First-principles data

Crystal, Space group, Case, Method, Remark, Result, expt.
Mg2CdZnO4, "P-4m2, tetragonal", "Ga(Zn) center, 1 in 8", PBEsol, -, calculated maximum gap around the Fermi energy 1.306 eV; calculated E_LUMO − E_HOMO 0.000 eV, -
SiGe, "P-4m2, tetragonal", "C(Ge) center (next to 2 Ge and 2 Si), 1 in 32", HSE06, -, calculated maximum gap around the Fermi energy 0.932 eV; calculated E_LUMO − E_HOMO 0.932 eV, "Si0.5Ge0.5 (alloy, amorphous): optical gap 1.43 eV (film, hydrogenated a-Si,Ge:H, about 50 at.% Ge, magnetron sputtered, Tauc plot)"
w-BN, "P63mc, hexagonal", "F(N) center, 1 in 36", PBE0-1/3, -, calculated maximum gap around the Fermi energy 3.684 eV; calculated E_LUMO − E_HOMO 3.535 eV, "undoped BN (hexagonal, P63/mmc): band gap 5.95 eV (single crystal, direct, estimated from experiment)"
Ba2In2O5, "P4/mmm, tetragonal", "Hg(In) center, 1 in 8", HSE06, doubtful, calculated maximum gap around the Fermi energy 0.709 eV, "Ba2In2O5 (Ima2): optical gap 2.94 eV (at an unstated temperature, by diffuse reflectance spectroscopy, on a polycrystal)"
Mg2Cd4SeTe5, "Pmm2, orthorhombic", -, HSE06, -, calculated maximum gap around the Fermi energy 1.920 eV; calculated E_LUMO − E_HOMO 1.920 eV, -
Rb2MnSe2, "Ibam, orthorhombic", -, HSE03, not the ground state, calculated maximum gap around the Fermi energy 2.360 eV; calculated E_LUMO − E_HOMO 2.360 eV; largest local magnetic moment (spin contribution) 4.462 Bohr magnetons, -
Sc2ZnO4, "R3m, rhombohedral", "S(O) center (site 2 of 4), 1 in 16", HSE06, -, calculated maximum gap around the Fermi energy 4.185 eV; calculated E_LUMO − E_HOMO 4.185 eV, -
Al2PSb, "Cm, monoclinic", -, HSE12s, -, calculated maximum gap around the Fermi energy 1.335 eV; calculated E_LUMO − E_HOMO 1.335 eV, -
orthorhombic AgCNS, Pnnm, -, HISS, -, calculated maximum gap around the Fermi energy 3.956 eV; calculated E_LUMO − E_HOMO 3.956 eV, "AgCNS (C2/c): band gap 3.4 eV (powder, nanostructure, diffuse reflectance)"
CrSeBr, "P3m1, trigonal", "neutral V(Se) center, 27-atom cell", r²SCAN+rVV10, -, calculated maximum gap around the Fermi energy 0.714 eV; calculated E_LUMO − E_HOMO 0.000 eV, -
Ag5PO4Te, P4/nmm, -, DD-RSH-CAM, -, calculated maximum gap around the Fermi energy 1.815 eV; calculated E_LUMO − E_HOMO 1.815 eV, -
NaBaHgSb, F-43m, "neutral Hg vacancy, 32-atom cell", HSE06, -, calculated maximum gap around the Fermi energy 1.295 eV; calculated E_LUMO − E_HOMO 1.295 eV, -
tetragonal PbTiO3, "P4mm, tetragonal", "Te(Pb) center, 1 in 8", PBEsol, "doubtful: the moment doesn't fit the electron count, so bands are partly filled on this k-mesh", calculated maximum gap around the Fermi energy 1.883 eV; calculated E_LUMO − E_HOMO 0.000 eV, -
MgCdSTe, "P3m1, trigonal", "neutral O(i) center, 36-atom cell", HISS, -, calculated maximum gap around the Fermi energy 1.936 eV; calculated E_LUMO − E_HOMO 1.936 eV, -
Pb5SnS2Te4, Pm, "Na substituting for Pb (site 3 of 5), 1 in 10", PBEsol, -, calculated maximum gap around the Fermi energy 0.211 eV; calculated E_LUMO − E_HOMO 0.000 eV, -
WO3, "P-421m, tetragonal", "In(W) center, 1 in 8", PBEsol, doubtful: the cell isn't fully relaxed, calculated maximum gap around the Fermi energy 1.259 eV; calculated E_LUMO − E_HOMO 0.000 eV, undoped WO3 (phase not stated): band gap 2.6 eV (direct)
ilmenite NiTiO3, R-3, "Ge substituting for Ni, 1 in 8", HSE06, not the ground state, calculated maximum gap around the Fermi energy 3.044 eV; calculated E_LUMO − E_HOMO 0.000 eV; net spin magnetic moment per cell 12 Bohr magnetons; largest local magnetic moment (spin contribution) 1.703 Bohr magnetons, -
YGaF6, Fm-3m, "Lu substituting for Y, 1 in 8", HSE06, -, calculated maximum gap around the Fermi energy 8.960 eV; calculated E_LUMO − E_HOMO 8.960 eV, -
AgGaTe2, "I-42d, tetragonal", "Hf(Ag) center, 1 in 8", r²SCANh, "doubtful: the moment doesn't fit the electron count, so bands are partly filled on this k-mesh", calculated maximum gap around the Fermi energy 0.782 eV; calculated E_LUMO − E_HOMO 0.000 eV; net spin magnetic moment per cell 0.750 Bohr magnetons; largest local magnetic moment (spin contribution) 0.449 Bohr magnetons, undoped AgGaTe2 (I-42d): band gap 1.32 eV
Sn2Si5Ge7, "P1, triclinic", "C(Ge) center (site 2 of 7), 1 in 14", DD-r²SCANH, -, calculated maximum gap around the Fermi energy 0.769 eV; calculated E_LUMO − E_HOMO 0.769 eV, -
V2Si2O7, "Fd-3m, cubic", -, HSE06, -, calculated maximum gap around the Fermi energy 3.648 eV; calculated E_LUMO − E_HOMO 3.648 eV; largest local magnetic moment (spin contribution) 1.690 Bohr magnetons, -
CuRhF6, "P-31c, trigonal", -, HISS, -, calculated maximum gap around the Fermi energy 1.774 eV; calculated E_LUMO − E_HOMO 1.774 eV; largest local magnetic moment (spin contribution) 1.282 Bohr magnetons, -
CsGaS3, "P21/c, monoclinic", "neutral V(Ga) center, 40-atom cell", HSE06, -, calculated maximum gap around the Fermi energy 2.052 eV; calculated E_LUMO − E_HOMO 1.009 eV; net spin magnetic moment per cell 1 Bohr magnetons; largest local magnetic moment (spin contribution) 0.517 Bohr magnetons, "undoped CsGaS3 (P21/c): band gap 2.78 eV (powder, optical absorption edge)"
Na2YInI6, R3, -, r2SCAN, -, calculated maximum gap around the Fermi energy 2.821 eV; calculated E_LUMO − E_HOMO 2.821 eV, -
RbLi2InCl6, "R-3, rhombohedral", -, r2SCAN, -, calculated maximum gap around the Fermi energy 4.627 eV; calculated E_LUMO − E_HOMO 4.627 eV, -
Cd2ZnTe3, P1, "V substituting for Zn (site 2 of 2), 1 in 4", r²SCAN+D3(BJ), -, calculated maximum gap around the Fermi energy 0.484 eV; calculated E_LUMO − E_HOMO 0.484 eV, -
Ba2AgO6I, R-3, -, DD-RSH-CAM, -, calculated maximum gap around the Fermi energy 3.256 eV; calculated E_LUMO − E_HOMO 3.256 eV, -
In3GaSe3S, -, "Zn(Ga) center (next to 1 In, 1 S and 2 Se) in a sheet, 1 in 4", HISS, -, calculated maximum gap around the Fermi energy 1.190 eV; calculated E_LUMO − E_HOMO 1.073 eV; net spin magnetic moment per cell 1 Bohr magnetons; largest local magnetic moment (spin contribution) 0.158 Bohr magnetons, -
SnGe3O8, C2/m, "neutral O interstitial, 36-atom cell", M11, -, calculated maximum gap around the Fermi energy 9.753 eV; calculated E_LUMO − E_HOMO 9.753 eV, -
CsBiNb2O7, "Pmc21, orthorhombic", "S(O) center (site 4 of 4), 7.14% S", PBEsol0, -, calculated maximum gap around the Fermi energy 3.189 eV; calculated E_LUMO − E_HOMO 3.189 eV, -
B3P2Sb, "Imm2, orthorhombic", -, LDA, -, calculated maximum gap around the Fermi energy 0.617 eV; calculated E_LUMO − E_HOMO 0.617 eV, -
Zr2SnS6, P-3m1, -, r²SCAN+D3(BJ), -, calculated maximum gap around the Fermi energy 1.215 eV; calculated E_LUMO − E_HOMO 1.215 eV, -